{"formula": "Zr2GeSiO8", "sg": "I-4", "xc": "PET-MAD-S 1.6 (machine-learned potential)", "volume per atom [A^3/atom]": 10.2}
{"formula": "YGa3N4", "sg": "I-42m", "case": "on the lattice of InGa3N4", "xc": "DFT (PBEsol)", "lowest optical phonon frequency at Γ (imaginary shown as negative) [cm^-1]": 165.3, "ε∞ (isotropic average)": 6.530, "static refractive index n(0) averaged over directions": 2.555, "Δn (ne − no)": 0.011}
{"formula": "K2Tl3InCl6", "sg": "C2", "xc": "r2SCAN meta-GGA", "mass density [g/cm^3]": 4.341, "mean distance to the closest neighbouring atom [Å]": 3.145, "lattice constant a [Å]": 7.792, "length of lattice vector b [Å]": 13.62, "c [Å]": 7.793, "angle between the a and c axes of the conventional cell [degrees]": 109.6}
{"formula": "Te2Se", "sg": "R3m", "case": "-2% biaxial strain in the (0001) plane", "xc": "MACE-MPA-0+D3(BJ) (machine-learned potential)", "volume per atom [A^3/atom]": 28.8}
{"formula": "Li3ScAs2", "sg": "P-3m1", "xc": "DFT (PBEsol)", "bulk elastic modulus [GPa]": 61}
{"formula": "iron thiogallate", "sg": "C2/m", "xc": "rVV10", "volume per atom [A^3/atom]": 19.3, "experiment": "FeGa2S4 (P-3m1): volume = 19.91 Å³/atom (diffraction)"}
{"formula": "TiSiO4", "sg": "Cmmm", "case": "at 20 GPa", "xc": "DFT (PBEsol)", "volume per atom [A^3/atom]": 8.5}
{"formula": "B20 RuGe", "sg": "P2_13", "xc": "DFT (PBEsol)", "remark": "without LO-TO splitting", "highest phonon wavenumber at q = 0 (without LO–TO splitting) [cm^-1]": 300}